We ran r2SCAN+rVV10 on TaScS4 (P2/m) and found that its min. optical phonon freq. is -116 1/cm and its max. Gamma-point phonon frequency (incl. LO/TO splitting) is 376 1/cm.
When RhLuC2 (Amm2) is calculated with r2SCAN meta-GGA, the formation energy per atom is -0.4 eV per atom.
We ran Boltzmann equation in r2SCAN+rVV10 on Pb3SnSiS7 (P63) (temperature: 300) and found that its average lattice thermal conductivity at room temperature from the Boltzmann transport equation with r2SCAN is 0.63 W/m-K, its minimum principal component of κph(300 K) from the BTE at the r²SCAN level is 0.46 W/m-K, its ratio of κL in the most conductive direction to that in the least conductive at room temperature (Boltzmann transport, r²SCAN) is 2.12, its average frequency-normalised phonon broadening at room temperature from r2SCAN including dispersion interactions is 5.0 % and its proportion of κ_lat due to interband phonon tunnelling at room temperature (r2SCAN with vdW interactions) is 37 %.
When BiNaF6 (R-3) is measured, the volume is 16.36 Å³/atom (diffraction). When BiNaF6 (Fm-3m) is calculated with r2SCAN meta-GGA, the volume is 19 Å³ per atom.
When rock-salt YSe (Fm-3m) is calculated with r2SCAN meta-GGA, the phonon-limited resistivity at room temperature along the most conductive direction (r2SCAN) is 38.65 uOhm cm, the ratio of the largest to the smallest principal resistivity calculated with r2SCAN is 1, the Ziman resistivity ρe-ph at T = 77 K (r²SCAN) is 8.25 uOhm cm, the phonon-limited temperature coefficient of resistivity α (r2SCAN, 300 K) is 0.343 % per K, the r2SCAN Drude scattering time τ at room temperature is 3.0 fs and the r2SCAN plasma frequency is 6.47 eV.
When MgSe2O5 (Pbcn) is calculated with HSE06 hybrid DFT, the theoretical energy gap is 4.5 eV.
We ran DFT (PBEsol) on ordered Hf0.5Zr0.5N (R-3m) (wavelength: 633, thickness: 10) and found that its polarization-dependent reflectance difference (633 nm) is 2 points.
When PbBrCl (Pnma) is calculated with r2SCAN+rVV10, the volume is 29 Å³ per atom.
We ran HSE06 hybrid DFT on AlKH4 (Cmcm) and found that its theoretical smallest valence-to-conduction band separation at the same k-point is 3.49 eV.
When Th2AsON (P3m1) is calculated with HSE06 hybrid DFT, the formation energy per atom is -2.4 eV per atom.
We ran r2SCAN+rVV10 on LuBa2RbS4 (Cmmm) and found that its theoretical energy gap is 2.4 eV.
We ran phonons alone in r2SCAN, at 300 K on Pt2Si (I4/mmm) and found that its r2SCAN electron mean free path at room temperature is 36.0 nm.
We ran rev-vdW-DF2 on Sn2BaAs2 (R-3m) and found that its formation energy per atom is -0.6 eV per atom.
When Hf3Mo3BeAs2 (P-62m) is calculated with DFT (PBEsol), the volume is 16 Å³ per atom.
We ran r2SCAN meta-GGA on Lu2HgO2Br4 (C2/m) and found that its volume is 24 Å³ per atom.
We ran r2SCAN+rVV10 on In2Zn2N3F (P-4m2) and found that its net magnetic moment μ is 0.0 μB per atom.